Computed values

| Crystal | Symmetry | Method | Remark | E$_{form}$ [eV per atom] | observed |
|---|---|---|---|---|---|
| WTa3 | P4/mmm | PET-OMat-S (machine-learned potential) | - | -0.03 | - |
| ordered Hf$_{0.25}$Zr$_{0.75}$S$_2$ | Pmm2, No. 25 | revPBE | doubtful: it includes the strain energy of another functional's geometry | -1.23 | - |
| Cs$_2$Rb$_3$Fe$_3$O$_6$ | I$\bar{4}$2d, No. 122 | PBE+U | - | -1.56 | - |
| BaPb2Bi2 | P-3m1 | DFT (PBE) | - | -0.35 | - |
| Cr$_3$SnP | P$\bar{4}$2$_1$m, No. 113 | PET-OMat-S (machine-learned potential) | - | 0.15 | - |
| fluorite-type platinum dialuminide | Fm$\bar{3}$m, No. 225 | DFT (PBE) | - | -0.89 | formation enthalpy -252 kJ/mol (quoted from the de Boer and Pretorius compilations) |
| ReSSe | P-6m2 | PBE+D3(BJ) | - | -0.25 | - |
| AlGaBi2 | P3m1 | DFT (PBE) | - | 0.05 | - |
| SrPbZr$_2$O$_6$ | Pmm2, No. 25 | DFT (PBEsol) | - | -2.97 | - |
| W$_3$Re | Immm, No. 71 | PET-OMat-S (machine-learned potential) | - | 0.04 | - |
| cryolite-type Na$_3$LuF$_6$ | - | DFT (PBEsol) | - | -3.25 | - |
| HfTa$_4$C$_5$ (tetratantalum hafnium pentacarbide) | Immm, No. 71 | r2SCAN meta-GGA | - | -0.83 | - |